SrNiGe3 (strontium nickel germanide) (Fmm2); r2SCAN; lattice constant a 6.172 Å; b-axis length 6.174 Å; unit-cell edge length c 9.965 Å; density 6.370 g/cm3; mean nearest-neighbour distance 2.546 Å; average distance from Ge to its 4 nearest neighbors 2.584 Å
GaAlB2N4 (Pm), +1.5% biaxial strain parallel to (010); r2SCAN; lattice constant a 4.691 Å; b-axis length 2.810 Å; unit-cell edge length c 5.114 Å; density 4.294 g/cm3; mean nearest-neighbour distance 1.679 Å; d_min(N–first shell) 1.561 Å
K2NaTlI4 (potassium sodium thallium iodide) (P2/m); r2SCAN; lattice constant a 8.486 Å; b-axis length 4.898 Å; unit-cell edge length c 8.554 Å; density 4.023 g/cm3; mean nearest-neighbour distance 3.413 Å; conventional unit cell angle β 109.3 degrees
La2PdCuGe2 (lanthanum palladium copper germanide) (P-6m2); r2SCAN; lattice constant a 4.313 Å; unit-cell edge length c 8.452 Å; density 7.234 g/cm3; mean nearest-neighbour distance 2.747 Å; d_min(Pd–first shell) 2.490 Å; distance from Pd to its farthest first-shell neighbor 2.490 Å
MoOCl4 (I4); r2SCAN+D3(BJ); lattice constant a 8.331 Å; unit-cell edge length c 4.035 Å; density 3.009 g/cm3; mean nearest-neighbour distance 2.090 Å; mean nearest-neighbour distance of Cl 2.292 Å
Mn-Al compound MnAl (Pm-3m), +1% biaxial strain parallel to (111); r2SCAN; lattice constant a 3.055 Å; density 4.773 g/cm3; mean nearest-neighbour distance 2.624 Å; d_min(Al–first shell) 2.624 Å; distance from Al to its farthest first-shell neighbor 2.653 Å; relative change in the (111) interplanar spacing -0.214 % [measured: unstrained MnAl (CsCl type, Pm-3m): a = 2.98 Å; unstrained MnAl (τ (L1_0), P4/mmm): density 5.2 g/cm³]
TiSi3C4 (Amm2), -1% biaxial strain in the (001) plane; r2SCAN; lattice constant a 3.101 Å; b-axis length 6.252 Å; unit-cell edge length c 8.995 Å; density 3.431 g/cm3; mean nearest-neighbour distance 1.896 Å; d_min(C–first shell) 1.865 Å
GeAsSe (Pnna), uniaxially strained by +2.25% along [010]; r2SCAN+D3(BJ); lattice constant a 5.023 Å; b-axis length 10.41 Å; unit-cell edge length c 11.89 Å; density 4.837 g/cm3; mean nearest-neighbour distance 2.396 Å; d_min(As–first shell) 2.461 Å [measured: GeAsSe (Pnna): a = 5.062, b = 10.117, c = 11.687 Å (diffraction, on the paper's own axes); unstrained GeAsSe (Pnna): density 5.03 g/cm³ (X-ray density, X-ray diffraction)]
Li2SrCaSb2 (lithium strontium calcium antimonide) (P-3m1); HSE06; lattice constant a 4.755 Å; unit-cell edge length c 8.034 Å; density 4.066 g/cm3; mean nearest-neighbour distance 2.949 Å
BaBi2O4 (barium bismuth oxide) (C2/m); r2SCAN+D3(BJ); lattice constant a 19.66 Å; b-axis length 4.429 Å; unit-cell edge length c 6.151 Å; density 7.686 g/cm3; mean nearest-neighbour distance 2.147 Å; conventional unit cell angle β 92.04 degrees
Nb-V-Mo compound Nb5VMo2 (C2), uniaxially strained by -4.5% along [100]; r2SCAN; lattice constant a 5.293 Å; b-axis length 9.310 Å; unit-cell edge length c 5.712 Å; density 8.815 g/cm3; mean nearest-neighbour distance 2.646 Å; d_min(Mo–first shell) 2.640 Å
cubic BN, uniaxially strained by +1.2% along [111]; r2SCAN; lattice constant a 3.626 Å; density 3.459 g/cm3; mean nearest-neighbour distance 1.565 Å; d_min(N–first shell) 1.565 Å; distance from N to its farthest first-shell neighbor 1.583 Å; average transverse strain -0.084 % [measured: unstrained BN (cubic, F-43m): density 3.5 g/cm³ (approximate); unstrained BN (zincblende, F-43m): a = 3.615 Å (298 K)]
Mo-Rh-Co compound Mo3Rh2Co (P-6m2), 4 GPa; r2SCAN; lattice constant a 2.717 Å; unit-cell edge length c 13.03 Å; density 11.02 g/cm3; mean nearest-neighbour distance 2.659 Å; d_min(Rh–first shell) 2.715 Å; distance from Rh to its farthest first-shell neighbor 2.719 Å
SnSTe (C2/m); r2SCAN+rVV10; lattice constant a 13.34 Å; b-axis length 3.868 Å; unit-cell edge length c 6.717 Å; density 5.360 g/cm3; mean nearest-neighbour distance 2.710 Å; conventional unit cell angle β 95.39 degrees
Sn3GeSi2 (Imm2); r2SCAN; lattice constant a 4.251 Å; b-axis length 4.280 Å; unit-cell edge length c 18.25 Å; density 4.851 g/cm3; mean nearest-neighbour distance 2.573 Å
Zn-Pt-Sn compound Zn3PtSn8 (Pm-3m); r2SCAN; lattice constant a 6.630 Å; density 7.641 g/cm3; mean nearest-neighbour distance 2.843 Å
BaAuSi2P3 (P21/m); HSE06; lattice constant a 4.725 Å; b-axis length 10.44 Å; unit-cell edge length c 6.990 Å; density 4.875 g/cm3; mean nearest-neighbour distance 2.432 Å; conventional unit cell angle β 107.2 degrees
GaAlNP (R3m), -1% biaxial strain parallel to (0001); r2SCAN; lattice constant a 3.484 Å; unit-cell edge length c 17.43 Å; density 3.852 g/cm3; mean nearest-neighbour distance 2.026 Å; d_min(Ga–first shell) 2.100 Å; distance from Ga to its farthest first-shell neighbor 2.321 Å
MoS3 (molybdenum sulfide) (Imma); r2SCAN; lattice constant a 6.830 Å; b-axis length 8.055 Å; unit-cell edge length c 5.608 Å; density 4.136 g/cm3; mean nearest-neighbour distance 2.237 Å; average distance from Mo to its 6 nearest neighbors 2.375 Å
Au-Zn-Al compound Au3Zn2Al (Cmmm), 5 GPa; r2SCAN; lattice constant a 4.441 Å; b-axis length 13.33 Å; unit-cell edge length c 3.086 Å; density 13.62 g/cm3; mean nearest-neighbour distance 2.684 Å; d_min(Au–first shell) 2.664 Å
Cu3AsS4 (P-43m), at 0.5 GPa; r2SCAN; lattice constant a 5.251 Å; density 4.518 g/cm3; mean nearest-neighbour distance 2.269 Å; average S-site bond length (4 nearest neighbors) 2.274 Å [measured: Cu3AsS4 (enargite, Pmn21) at ambient pressure: density 4.4 g/cm³ (X-ray cell)]
Al2PSb (Pmc21), -0.5% biaxial strain in the (001) plane; r2SCAN; lattice constant a 4.080 Å; b-axis length 7.080 Å; unit-cell edge length c 6.768 Å; density 3.511 g/cm3; mean nearest-neighbour distance 2.445 Å; d_min(Al–first shell) 2.373 Å
Be2Si2P3As (C2); HSE06; lattice constant a 11.50 Å; b-axis length 5.156 Å; unit-cell edge length c 5.162 Å; density 2.936 g/cm3; mean nearest-neighbour distance 2.198 Å; conventional unit cell angle β 116.5 degrees
Ag2SiSe3 (P21/c), uniaxially strained by -2.4% along [010]; HSE06; lattice constant a 7.011 Å; b-axis length 6.834 Å; unit-cell edge length c 14.06 Å; density 5.366 g/cm3; mean nearest-neighbour distance 2.399 Å; d_min(Si–first shell) 2.242 Å